Within HSE06@PBE, ordered AlSb0.25As0.75 (P-43m) (biaxially strained by -0.75% in the (001) plane) is found to have a calculated smallest direct gap of 1.309 eV.
Within HSE06, a sheet of ordered WTe0.5Se1.5 is found to have a calculated smallest direct gap of 1.918 eV.
Within PBE, In2GaAlN4 (P3m1) (-1.2% uniaxial strain parallel to [0001]) is found to have a calculated smallest direct gap of 0.646 eV.
Sc2O3 (R-3) (pressure: 4 GPa) was studied in r2SCANh, where its calculated smallest direct gap equals 5.695 eV. Experimentally, Sc2O3 (bixbyite, Ia-3) at ambient pressure has a band gap of 6.3 eV.
Within HSE06, MoSnS4 (P-6m2) is found to have a calculated smallest direct gap of 1.651 eV.
ScGe2SbTe5 (P3m1) (+1.6% axial strain along [1-100] at fixed cross-section) was studied in rev-vdW-DF2, where its calculated smallest direct gap equals 0.407 eV.
Within GW (G0W0@PBE), TaSbO5 (Pm) (biaxially strained by -4.5% in the (001) plane) is found to have a calculated smallest direct gap of 4.446 eV.
Within r2SCAN, ordered In0.75Ga0.25P (R3m) is found to have a calculated smallest direct gap of 0.936 eV. When In0.75Ga0.25P (P63mc) is measured, the band gap is 1.6 eV (nanostructure, 10 K, photoluminescence assigned to band-to-band emission).
KLaTi2O6 (Fm-3m) was studied in AM05, where its calculated smallest direct gap equals 1.820 eV.
GeS (R3m) (biaxially strained by -1.5% in the (0001) plane) was studied in r2SCAN (remark: doubtful: it relaxed to a cell whose proportions differ from the given one's by over 8%), where its calculated smallest direct gap equals 1.003 eV. As measured, unstrained GeS (Pnma) has a smallest direct gap of 1.7 eV (single crystal, 20 K, photoreflectance).
Within HSEsol, Y2ZrSiO7 (Cm) is found to have a calculated smallest direct gap of 6.271 eV.
ordered Mg0.5Zn0.5Se (P3m1) (biaxially strained by +1.6% in the (0001) plane) was studied in PBE0@PBE, where its calculated smallest direct gap equals 3.214 eV.
Within HSE06@PBE, KAlSiO4 (P31c) (biaxially strained by -1% in the (0001) plane) is found to have a calculated smallest direct gap of 6.399 eV.
monoclinic ZrO2 (biaxially strained by +1.5% in the (001) plane) was studied in HSE06@PBE, where its calculated smallest direct gap equals 5.579 eV. Experimentally, unstrained ZrO2 (monoclinic, P21/c) has a smallest direct gap of 5.3 eV (electron energy loss spectroscopy).
CuAu-ordered GaAs0.5P0.5 (biaxially strained by +1% in the (001) plane) was studied in GW (G0W0@PBE), where its calculated smallest direct gap equals 1.147 eV. In the lab, GaAs0.5P0.5 (alloy, F-43m) shows a smallest direct gap of 2.04 eV (polycrystal, 1e+17 carriers per cm³, 300 K, electroreflectance).
Within HSE06@PBE, spinel MgGa2O4 (Fd-3m) (+2% biaxial strain in the (001) plane) is found to have a calculated smallest direct gap of 4.510 eV.
HfO2 (C2/m) was studied in PBE0, where its calculated smallest direct gap equals 7.646 eV. In the lab, HfO2 (monoclinic, P21/c) shows a smallest direct gap of 5.61 eV (powder, 300 K, diffuse reflectance).
Within rev-vdW-DF2, PbZnO2 (P4mm) (+2.4% axial strain along [110] at fixed cross-section) is found to have a calculated smallest direct gap of 1.944 eV.
Within AM05, ordered Zr0.5Ti0.5O2 (I4_1/amd) is found to have a calculated smallest direct gap of 3.447 eV. Measurements on Zr0.5Ti0.5O2 (alloy, Pbcn) find a band gap of 3.65 eV (diffuse reflectance at room temperature).
lanarkite-type Pb2MoO5 was studied in LDA, where its calculated smallest direct gap equals 2.800 eV.
KVO2S (P4mm) (in the KNbO2S lattice) was studied in PBE, where its calculated smallest direct gap equals 0.970 eV.
Within GW (G0W0@PBE), In2Al2P3As (Pm) is found to have a calculated smallest direct gap of 1.677 eV.
Within PBEsol0, Al4Te2SeS (P3m1) (on the lattice of Ga4Te2SeS) is found to have a calculated smallest direct gap of 2.329 eV.
Within HSE06@PBE, HfSiC2 (R3m) (biaxially strained by +2% in the (0001) plane) is found to have a calculated smallest direct gap of 2.223 eV.
KLaZrTiO6 (P2/m) was studied in HSE06, where its calculated smallest direct gap equals 3.958 eV.
Within LDA, ZrGeO4 (R-3m) is found to have a calculated smallest direct gap of 4.483 eV.
HfGe2TiO8 (Cmmm) was studied in PBE, where its calculated smallest direct gap equals 1.353 eV.
CdMg2ZnS3Se (Cm) (-2.4% biaxial strain in the (001) plane) was studied in PBE0@PBE, where its calculated smallest direct gap equals 3.779 eV.
Within HSE06, BaPbSn2O6 (P4/mmm) is found to have a calculated smallest direct gap of 3.631 eV.
Within HSE06, BaSrTi2O6 (Amm2) ((001) in-plane biaxial strain of +3%, no out-of-plane cell relaxation) is found to have a calculated smallest direct gap of 3.816 eV. Experiment gives BaSrTi2O6 (alloy, Pm-3m) a smallest direct gap of 3.96 eV (film, optical transmittance).
ordered Sc0.75Al0.25N (P4/mmm) (+1.2% uniaxial strain parallel to [110]) was studied in HSEsol, where its calculated smallest direct gap equals 1.017 eV.
2H-ScCuO2 (biaxially strained by -1.2% in the (10-10) plane) was studied in B3LYP, where its calculated smallest direct gap equals 4.138 eV. In experiments on unstrained ScCuO2 (3-layer polytype, R-3m), the optical gap is 3.88 eV (powder, UV-vis absorption spectra).